Computed values

Q: What does DFT (PBEsol) give for Zn2CdMgS4 (P3m1)?
A: The softest optical mode frequency at q = 0 (negative if unstable) is 41.54 cm^-1 and the average electronic part of the relative permittivity is 5.593.

Q: What does rSCAN give for Al4SbAs3 (P-43m)?
A: The formation enthalpy is -0.52 eV per atom.

Q: What does r2SCAN+D3(BJ) give for the (110) surface of rock-salt ZnO (Fm-3m) (10.7 Å film)?
A: The electron affinity χ is 4.92 eV.
Measurements on ZnO (P63mc) find an electron affinity of 4.3 eV (quoted as conduction band energy).

Q: What does DFT (PBE) give for a neutral Li vacancy (14-fold site) in Li3YBi2 (P-3m1) (36-atom cell, from the pure elements)?
A: The E_form is 0.77 eV.

Task: estimate the DFT (PBEsol) result for the (001) surface of MgO (Fm-3m) (10.5 Å film).
Answer: ionization energy 5.27 eV
Experiment gives MgO (Fm-3m) an ionisation energy of 6.7 eV (MIES).

Task: estimate the DFT (PBEsol) result for the (101) CuIr2 surface (I4/mcm) (film thickness 5.3 Å).
Answer: electronic DOS in a window of about ±0.2 eV centered on the Fermi energy 1.227 states/eV per atom

Task: estimate the DFT-LDA result for the (100) tetragonal GeO2 surface (film thickness 8.9 Å).
Answer: calculated E_g 2.10 eV
Experimentally, bulk GeO2 (rutile, P42/mnm) has a band gap of 4.6 eV (single crystal, spectroscopic ellipsometry).

Q: What does DFT (PBE) give for the (110) rocksalt TaC surface (Fm-3m) (film thickness 14.3 Å)?
A: The surface formation energy is 3.24 J m⁻².
Experiment gives TaC (phase not stated) a mean surface energy of 1.29 J/m² (1373 K).

Q: What does DFT-LDA give for a nitrogen-on-oxygen substitution (next to 1 Pd) in PdSr2O3 (Immm) (sublattice concentration 1/15) (remark: doubtful: it includes the strain energy of another functional's geometry)?
A: The substitution energy E_sub is 4.32 eV.

Task: estimate the DFT (PBE) result for the (010) ordered Sb2Se0.5Te2.5 surface (C2/m) (film thickness 8.5 Å).
Answer: surface formation energy 0.23 J m⁻²

Task: estimate the r2SCAN meta-GGA result for a (10-10)-cut slab of PdMnGe (ca. 10 Å thick).
Answer: total magnetic moment per atom 1.26 μB/atom

Task: estimate the r2SCAN meta-GGA result for a neutral vacant tungsten site (site 1 of 2) in ordered W0.75Mo0.25Si2 (P2/m) (24-atom supercell).
Answer: electronic DOS in a window of about ±0.4 eV centered on the Fermi energy 0.131 states/eV per atom